crystal; space group; case; experimental value; functional; remark; result
TiMoSi3C5; P3m1; -; -; r2SCAN; -; volume per atom 11.4 A^3/atom
ordered ZnZr0.5Ti0.5; P4mm; -; -; r2SCAN; -; intrinsic resistivity at 300 K 54.4 micro-ohm cm
TlSbBr6; C2/m; -; -; LDA; doubtful: it includes the strain energy of another functional's geometry; enthalpy of formation -0.75 eV atom⁻¹
TiNbGe; Pmmn; -; -; r2SCAN; -; volume per atom 17.0 A^3/atom
Ti2GaN; R-3m; at 20 GPa; -; optB86b-vdW; -; "D(E) averaged from about 0.2 eV below to about 0.2 eV above EF 0.349 states/eV per atom; average electron speed at the Fermi level 3.801 10⁵ m/s"
Fe (iron); Fm-3m; -; volume 11.58 Å³/atom (diffraction); PET-OMAD-S (machine-learned potential); -; volume per atom 9.9 A^3/atom
Zr3GeO8; I-42m; sheared by +0.75% between the [001] and [110] axes; -; HISS; -; theoretical smallest valence-to-conduction band gap at the same k-point 6.847 eV
TaNbAgNi; P4mm; -; -; HISS+SOC; -; theoretical bandgap energy 0.00 eV